IrPtNi2Al4 (space group I4mm), +1.5% uniaxial strain along [110] by r2SCAN meta-GGA → density of states within about 0.2 eV of the Fermi level 0.444 states/eV per atom, energy relative to the unstrained cell 0.701 meV/atom, uniaxial stress, positive in tension 0.992 GPa
KAuCdS2 (space group P2/c), +1% uniaxial strain along [100] by r2SCANh → calculated smallest direct gap 3.368 eV
2H-molybdenum(IV) telluride (space group P6_3/mmc), -0.75% biaxial strain in the (11-20) plane by HSE06 hybrid DFT → calculated smallest direct gap 1.411 eV, hole mass (harmonic mean over directions) 1.181 m_e; vs observed: unstrained MoTe2 (P63/mmc): smallest direct gap 1.03 eV (room-temperature photoluminescence)
Ba2CuAg3O4 (space group C2/m) by DFT (PBEsol) → calculated band gap 1.74 eV
CuScTe2 (space group P-4m2) by rev-vdW-DF2 → bulk modulus 19 GPa
AsSe2 (space group C2) by rMS-RPBEl → hole mass (harmonic mean over directions) 0.558 m_e
B6P5As (space group Cm) by DFT (PBEsol) → hole mass (harmonic mean over directions) 0.277 m_e
SrCdGeSe4 (space group Ama2) by DFT-LDA → mean electron mass 0.44 m_e
TiGa7 (space group Fm-3m), on the lattice of TiAl7 by SevenNet-l3i5 (machine-learned potential) → shear modulus (Hill average) 12.15 GPa, Young's modulus (Hill average) 34.98 GPa, elastic constant C11 113.1 GPa, elastic constant C12 87.19 GPa, elastic constant C44 11.64 GPa, Poisson's ratio (Hill average) 0.439
WPt7 (space group Fm-3m) by OFR2 → volume 15.1 Å³/atom
Ca2ZnO3 (space group P-3m1) by MACE-MPA-0 (machine-learned potential) → bulk modulus 124 GPa
Ge4SiC5 (space group R3m) by HSE06 hybrid DFT → density of states within about 0.2 eV of the Fermi level 0.129 states/eV per atom
Ca2Ir3Si (space group R-3m) by r2SCAN meta-GGA → volume 17.3 Å³/atom
Hg2SiTe4 (space group I-42m) by DFT (PBEsol) (remark: doubtful) → mean electronic relative permittivity 12.29, long-wavelength refractive index (mean over directions) 3.505
Hf2NbSi2Ge (space group Cmmm) by r2SCAN+SOC (remark: doubtful) → density of states within about 0.2 eV of the Fermi level 0.452 states/eV per atom
MnSn2TaO8 (space group Immm) by HSE06 hybrid DFT → net moment 0.33 μB/atom
Pt8Cu (space group I4/mmm) by HSE12 → volume 14.7 Å³/atom
Cd4Be3S6Se (space group R3m) by PET-MAD-S 1.6 (machine-learned potential) (remark: without LO-TO splitting) → top optical phonon 644 cm-1
Ag2CuF4 (space group Cmce), +1% biaxial strain in the (001) plane by RS-DDH → calculated band gap 3.50 eV
LaZnAl2Si (space group I4mm) by PET-OMAD-S (machine-learned potential) (remark: without LO-TO splitting) → top optical phonon 320 cm-1
Ba2PtCuSb2 (space group P-6m2), -1.5% biaxial strain in the (0001) plane by TASK → density of states within about 0.2 eV of the Fermi level 0.319 states/eV per atom
Hf2TiAl3C2 (space group P3m1) by PET-OMat-S (machine-learned potential) → shear modulus (Hill average) 28.67 GPa, Young's modulus (Hill average) 79.45 GPa, elastic constant C11 259.1 GPa, elastic constant C12 72.20 GPa, elastic constant C13 68.04 GPa, elastic constant C33 146.3 GPa
cubic NaTaO3 (space group Pm-3m) by mTASK → calculated band gap 3.49 eV; vs observed: NaTaO3 (Pnma): band gap 3.91 eV
AgCuTeO4 (space group I-4) by DFT (PBEsol) → reflectance at 589 nm 15.14 %, refractive index at 589 nm 1.823, refractive index at 193 nm 1.715, extinction coefficient at 193 nm 1.049
PbHgTe2 (space group C2) by OFR2 (remark: doubtful: it includes the strain energy of another functional's geometry) → energy relative to the C2/m order 0.246 meV/atom
Co2PtNi (space group Amm2), -3% biaxial strain in the (100) plane by DFT (PBEsol) → volume 11.2 Å³/atom
Ru3Co4Sn2 (space group P-3m1) by HSE06 hybrid DFT (remark: not the ground state; doubtful: this method may have relaxed the cell to another structure than the given one) → volume 14.7 Å³/atom
GaSCl (space group Amm2), +1.5% biaxial strain in the (001) plane by r2SCAN+D3(BJ) → hole mass (harmonic mean over directions) 1.768 m_e, energy relative to the unstrained cell 2.404 meV/atom, mean in-plane stress, positive in tension 1.146 GPa
HfIrSi (space group Pnma) by r2SCAN meta-GGA → elastic Debye temperature 393.1 K; vs observed: Debye temperature 325 K (polycrystal, calorimetric, T³ term of the normal-state heat capacity below 5 K)
RhNi2Cu5 (space group C2/m) by r2SCAN meta-GGA → density of states within about 0.2 eV of the Fermi level 1.004 states/eV per atom
V3WS6 (space group R3), on the lattice of Nb3WS6 by DFT (PBEsol) → mean distance to the nearest neighbour 2.420 Å, mean distance from the V site to its 6 nearest neighbours 2.435 Å
TaNTe (space group P4/nmm) by rVV10 → volume 19.6 Å³/atom